At the GLLB-SC level, a sheet of α-GeSe [Pnma] (3 layers) shows a theoretical E_g of 1.68 eV. In experiments on GeSe (Pnma), the band gap is 1.26 eV (nanostructure, 4 layers, diffuse reflectance).
At the HSE06@PBE level, the silver aluminum fluoride Ag2AlF5 [P4/mmm] shows a theoretical E_g of 3.77 eV.
At the RPBE level, ZrTiCS(11-20) surface [R3m] (5.0 Å film) shows a theoretical E_g of 0.00 eV.
According to LDA, a nanosheet of Sn4Se5S3 has a theoretical E_g of 0.75 eV.
At the HSE06@PBE level, the (100) surface of Cd3SeTe2 [Imm2] (9.0 Å film) shows a theoretical E_g of 2.16 eV.
At the PBE+D3(BJ) level, the (110) surface of magnesium zinc oxide Mg3ZnO4 [P4/mmm] (8.5 Å film) shows a theoretical E_g of 2.58 eV.
According to HSE03, marcasite-type RuP2 [Pnnm] has a theoretical E_g of 0.91 eV. In the lab, it shows a band gap of 1.0 eV (powder, 300 K, handbook value).
At the HSE03 level, CdHgSSe(11-20) surface [R3m] (4.2 Å film) shows a theoretical E_g of 2.21 eV.